First-principles data

- α-Gd2Mo3O12: r²SCAN+U+rVV10 mean atomic volume 13.5 Å3/atom [expt.: volume 13.74 Å³/atom (300 K, diffraction)]
- Ni7B3 (P63mc), interstitial Al: r²SCAN (remark: with one B atom pushed out of its site) voltage for inserting one aluminum atom -0.46 V, relaxation volume of one Al interstitial 16.4 Å^3
- Ca7BiZr8(BO3)16 (#2): PBE0 mean atomic volume 11.6 Å3/atom
- VO (#59), (111) slab: r²SCAN+U+rVV10 surface energy σ 2.21 J m⁻²
- ZrCoIn (#189): r²SCAN+rVV10 E_f -0.32 eV/atom
- Sr3PbO4 (#221), (310) slab: r²SCAN surface energy σ 0.67 J m⁻²
- Sm16WZn7Sb32 (#121): r²SCAN+rVV10 (remark: 4f moments left out) largest atomic magnetic moment 0.60 μ_B, net magnetization 0.02 T
- PbY4N3 (#194), (21-30) slab: r²SCAN WF 2.53 eV